Bulk modulus: theory against experiment

2H-AlN. Calculations give 210.9 GPa with LDA, 213 GPa with PBE0, 193.3 GPa with PBE, 201.9 GPa with PBEsol and 210.6 GPa with r2SCAN. In the lab it is 211 GPa, 208 GPa (wurtzite), 205 GPa and 210 GPa (wurtzite, 300 K).

high-temperature clinoenstatite (MgSiO3) (C2/c). Calculations give 91 GPa with PBE, 120 GPa with r2SCAN and 125 GPa with r2SCAN+rVV10. In the lab it is 104 GPa (clinoenstatite HP-C2/c, high-pressure phase).

grossular garnet Ca3Al2Si3O12. Calculations give 168 GPa with HSE06, 163 GPa with PBEsol, 177 GPa with LDA, 171 GPa with r2SCAN and 152 GPa with PBE. Measurements give 168.4 GPa (grossular garnet, 298 K, adiabatic, Brillouin scattering) and 169 GPa (garnet, 298 K, adiabatic).

scheelite-type RbReO4. Calculations give 27 GPa with r2SCAN+rVV10 and 22 GPa with r2SCAN. In the lab it is 19.5 GPa (synchrotron powder XRD in a diamond-anvil cell).

alpha-RbN3. Calculations give 18.07 GPa with HSE06, 24 GPa with r2SCAN+rVV10, 21 GPa with r2SCAN, 20.14 GPa with PBEsol and 18.41 GPa with PET-OMat-S (machine-learned potential). Measurements give 18.4 GPa (295 K, in-situ high-pressure X-ray diffraction).

AlB2-type TaB2. Calculations give 304.7 GPa with PBE, 308 GPa with optB86b-vdW, 334 GPa with LDA, 328 GPa with PBE0 and 316.6 GPa with r2SCAN. Experiment gives 336.3 GPa (AlB2-type hexagonal, powder, equation of state from high-pressure X-ray diffraction).

cubic perovskite KNiF3 (Pm-3m). Calculations give 69.74 GPa with SevenNet-0 (machine-learned potential) and 75.52 GPa with PBE. In the lab it is 85.07 GPa (perovskite, 298 K, adiabatic, ultrasonic pulse), 85.1 GPa (adiabatic), 83.41 GPa (perovskite, 298 K, isothermal, ultrasonic pulse) and 85 GPa (from the measured elastic constants of Rousseau et al. 1974).

alpha-MgH2 (P42/mnm). Calculations give 53 GPa with r2SCAN, 49.66 GPa with PET-OMat-S (machine-learned potential), 54.65 GPa with LDA, 51.8 GPa with PBEsol and 51.46 GPa with PET-MAD-S 1.6 (machine-learned potential). In the lab it is 43 GPa (give or take 2, at room temperature).

scheelite-type HoVO4. Calculations give 164 GPa with r2SCAN and 161 GPa with PBEsol. In the lab it is 160 GPa (powder, high-pressure XRD in argon).

BaCa(CO3)2 (P321). Calculations give 69 GPa with r2SCAN+rVV10 and 66 GPa with r2SCAN. Experiment gives 60 GPa (alstonite, earlier experiment).

KFe4Sb12 (Im-3). Calculations give 67 GPa with r2SCAN. In the lab it is 77 GPa (filled skutterudite, 300 K, high-pressure synchrotron powder XRD).

β-AgI. Calculations give 29 GPa with r2SCAN, 25.9 GPa with PBE0, 25.6 GPa with HSE06, 34.14 GPa with PBEsol and 32.1 GPa with r2SCAN+rVV10. In the lab it is 24 GPa (B4, 295 K).

spinel Co3O4. Calculations give 232 GPa with PBEsol, 217 GPa with B3LYP, 230 GPa with r2SCAN, 234 GPa with PBE0 and 218 GPa with vdW-DF3-opt2. Measurements give 190 GPa.

rock-salt CaS (Fm-3m). Calculations give 62.46 GPa with PET-MAD-S 1.6+D3(BJ) (machine-learned potential), 67.89 GPa with LDA, 61 GPa with r2SCAN, 61.65 GPa with PBEsol and 57.18 GPa with PBE. Measurements give 64 GPa and 56.7 GPa (oldhamite, XRD under pressure).

bcc Fe. Calculations give 253.7 GPa with LDA, 178.5 GPa with r2SCAN, 224.3 GPa with PBEsol, 192.9 GPa with PBE and 161 GPa with vdW-DF2. Experiment gives 173 GPa (bcc), 170 GPa (α), 168.3 GPa (isothermal) and 168 GPa.

CaSb2 (P21/m). Calculations give 37.7 GPa with r2SCAN+rVV10. In the lab it is 34.7 GPa (powder, synchrotron X-ray diffraction in a diamond anvil cell).